DFT results

In4GaAlAs6 [P3m1], +2.4% biaxial strain in the (0001) plane by PET-OMAD-S (machine-learned potential) → volume 27.3 Å³/atom
antifluorite Li2Te [Fm-3m], at 0.5 GPa by GGA-PBEsol → hole mass (harmonic mean over directions) 0.443 m_e
Sr2TiSnO6 [P4/mmm] by GGA-PBEsol → volume 12.7 Å³/atom
Ga4PAs3 [Amm2, no. 38], keeping the Al4PAs3 lattice by B3LYP → calculated band gap 1.81 eV [experimental value: Ga4PAs3 (alloy, F-43m): band gap = 1.72 eV (film, photoluminescence)]
Ba2ZrNbO6 [Fm-3m, no. 225] by GGA-PBE → density of states within about 0.2 eV of the Fermi level 0.223 states/eV per atom, shear modulus (Hill average) 86.32 GPa, Young's modulus (Hill average) 219.2 GPa, energy relative to the P4/mmm structure -2.72 meV/atom, Poisson's ratio (Hill average) 0.270, longitudinal speed of sound in a polycrystal 6.574 km/s
hexagonal La2O3, under uniaxial strain of +2% in the [0001] direction by GGA-PBE → energy relative to the unstrained cell 1.734 meV/atom, uniaxial stress, positive in tension 1.837 GPa
MgCu2SnTe4 [I-4, no. 82], -1.5% strain along [001], no Poisson relaxation by GGA-PBEsol → calculated band gap 0.00 eV
orthorhombic La2Ti2O7 [Cmc21, no. 36], biaxially strained by -2.25% in the (001) plane by PBE+U → hole mass (harmonic mean over directions) 2.805 m_e
Cr5Te8 [C2/m, no. 12], biaxially strained by -1% in the (001) plane by MACE-MPA-0 (machine-learned potential) (remark: doubtful: it relaxed to a cell whose proportions differ from the given one's by over 8%) → volume 25.5 Å³/atom
Ca2FeNbO6 [Pmm2] by r²SCAN → magnetic moment 0.47 μB/atom
Ni6Al7In2 [R3, no. 146], under uniaxial strain of -1.2% in the [1-100] direction by PET-OMAD-S (machine-learned potential) → energy relative to the unstrained cell 1.145 meV/atom, uniaxial stress, positive in tension -2.151 GPa
GeSi3O8 [P3m1] by LDA → calculated band gap 4.71 eV
Ti2NbCo2Al3 [Pmm2, no. 25], under uniaxial strain of -3.6% in the [100] direction by GGA-PBE → volume 14.5 Å³/atom
HfNiGe [F-43m], +2% biaxial strain in the (001) plane, other dimensions held by GGA-PBE → energy relative to the unstrained cell 13.20 meV/atom, mean in-plane stress, positive in tension 6.144 GPa
ferroelectric LiTaO3 [R3c, no. 161] by GGA-PBEsol → static dielectric constant 40.4 [experimental value: static permittivity = 47 (LiNbO3 type, single crystal)]
SnBi4Te7 [P-3m1, no. 164], +3.6% equibiaxial strain in (0001), other strain components zero by vdW-DF-C09 → calculated band gap 0.26 eV